DFT results

With rVV10, we obtain for orthorhombic YFBr2 (#71) an atomic volume of 28.4 Å3/atom.
Calculations on ScRhAu2 (P4/mmm) (-3% uniaxial strain along [110]) with DFT-r2SCAN yield an atomic volume of 16.4 Å3/atom.
Calculations on Si2GeSn (Cm) with BEEF-vdW yield an atomic volume of 25.9 Å3/atom.
Calculations on rhombohedral manganese (#166) (-2% (0001) biaxial strain) with DFT-PBEsol yield an atomic volume of 10.0 Å3/atom. When unstrained Mn (I-43m) is measured, the volume is 12.20 Å³/atom (diffraction).
With DFT-r2SCAN, we obtain for monoclinic InB3Sb2As2 (#8) an atomic volume of 19.2 Å3/atom.
With DFT (LDA), we obtain for tiemannite (mercury selenide) an atomic volume of 28.0 Å3/atom. In experiments on it, the volume is 28.07 Å³/atom (diffraction).
Calculations on trigonal ordered In0.5Al1.5BP3 (#156) with DFT-r2SCAN yield an atomic volume of 18.3 Å3/atom.
Calculations on rhombohedral Na2CsSb (#166) with PET-MAD-S 1.6 (machine-learned potential) yield an atomic volume of 37.3 Å3/atom.
With DFT-r2SCAN, we obtain for CdLu3N (Pm-3m) an atomic volume of 20.4 Å3/atom.
Calculations on tetragonal GaAgZr2 (#123) with AM05 yield an atomic volume of 18.5 Å3/atom.
With DFT-PBEsol, we obtain for rhombohedral Au2Pt3 (#166) an atomic volume of 15.8 Å3/atom.
Calculations on tetragonal Ba4H4AtCl3 (#107) with SCAN+rVV10 yield an atomic volume of 24.9 Å3/atom.
With rev-vdW-DF2, we obtain for InS (R3m) (-2.4% biaxial strain in the (0001) plane) an atomic volume of 25.8 Å3/atom. In experiments on unstrained InS (Pnnm), the volume is 23.29 Å³/atom (diffraction).
With DFT (LDA), we obtain for cubic Ga2CuPd (#225) an atomic volume of 13.5 Å3/atom.
Calculations on ZrGeO4 (I41/a) (+3% biaxial strain in the (001) plane) with rigid-ion Morse (force field) yield an atomic volume of 11.0 Å3/atom. Experiment gives unstrained ZrGeO4 (I41/a) a volume of 10.41 Å³/atom (diffraction).
Calculations on monoclinic CdZnBa3Sb4 (#8) with AM05 yield an atomic volume of 33.6 Å3/atom.
Calculations on YCuSTe (R-3m) with PET-OMAD-S (machine-learned potential) yield an atomic volume of 22.9 Å3/atom.
Calculations on InGa4P2As3 (R3m) with DFT-PBEsol yield an atomic volume of 22.7 Å3/atom.
Calculations on Pb2SnS3 (Immm) with SG4 yield an atomic volume of 24.8 Å3/atom.
With DFT-PBEsol, we obtain for tetragonal barium triselenide (#113) (+1.2% [100] uniaxial strain) an atomic volume of 27.0 Å3/atom. When unstrained BaSe3 (P-421m) is measured, the volume is 28.15 Å³/atom (diffraction).
Calculations on orthorhombic LaGeNO2 (#74) with DFT-r2SCAN yield an atomic volume of 11.6 Å3/atom.
Calculations on beta-magnesium silver antimonide (+0.75% (100) biaxial strain) with DFT-PBEsol yield an atomic volume of 21.9 Å3/atom. As measured, unstrained MgAgSb (I-4c2) has a volume of 22.27 Å³/atom (diffraction).
With PET-OMat-S (machine-learned potential), we obtain for orthorhombic Ga2CaTe4 (#66) an atomic volume of 32.3 Å3/atom.
With DFT-HSE06, we obtain for tetragonal PdPt6Ti (#123) (under 15 GPa) an atomic volume of 14.2 Å3/atom.
With DFT-HSE06, we obtain for monoclinic Na2Se5 (#12) an atomic volume of 25.4 Å3/atom.
With DFT-HSE06, we obtain for orthorhombic ordered Zn0.25Hg0.75Te (#38) an atomic volume of 35.5 Å3/atom.
Calculations on tetragonal PdBaGe3 (#107) with SCAN yield an atomic volume of 21.5 Å3/atom.
Calculations on tetragonal Mg2GeTe4 (#121) with MACE-MPA-0 (machine-learned potential) yield an atomic volume of 35.9 Å3/atom.
With DFT-r2SCAN, we obtain for orthorhombic CaSe2 (#63) an atomic volume of 26.7 Å3/atom.
With DFT-r2SCAN, we obtain for beta-germanium nitride (#176) (-2% (10-10) biaxial strain) an atomic volume of 12.0 Å3/atom.
With LAK, we obtain for trigonal Al2SrC2 (#164) an atomic volume of 14.2 Å3/atom.
With r²SCAN+D3(BJ), we obtain for MgCdZn5O7 (R3m) an atomic volume of 12.2 Å3/atom.